{"formula": "niobium tungsten chromium nitride Nb4WCr3N4", "sg": "Amm2, #38", "case": "V_Nb (q = 0) (site 2 of 3), 24-atom cell", "xc": "DFT (PBEsol)", "electronic density of states near the Fermi level (within about 0.4 eV) [states/eV per atom]": 0.458}
{"formula": "vanadium sulfide V5S8", "sg": "C2/m, #12", "xc": "vdW-DF2", "electronic density of states near the Fermi level (within about 0.4 eV) [states/eV per atom]": 0.762, "spin polarization near the Fermi level [%]": 14.90, "largest atomic spin magnetic moment [μB]": 1.602, "experiment": "ordered moment 1.5 μB (for V, neutron diffraction)"}